## orthorhombic SrCr$_{10}$O$_{15}$ [Cmce]
r²SCAN results
volume: 10 A^3/atom
experiment: volume = 10.18 Å³/atom (diffraction)

## monoclinic Hg$_3$SeS$_2$ [C2]
r²SCAN results
volume: 26 A^3/atom

## orthorhombic TlCdHfF$_7$ [Cmcm]
PBE0 results
calculated E$_g$: 7.2 eV

## UCoSn [P-62m], (11-21) surface
r²SCAN results
H$_2$O adsorption energy (r2SCAN): -0.78 eV
NH$_3$ adsorption energy (r2SCAN): -0.99 eV
H$_2$O adsorption energy minus NH$_3$ adsorption energy with the r2SCAN meta-GGA functional: 0.212 eV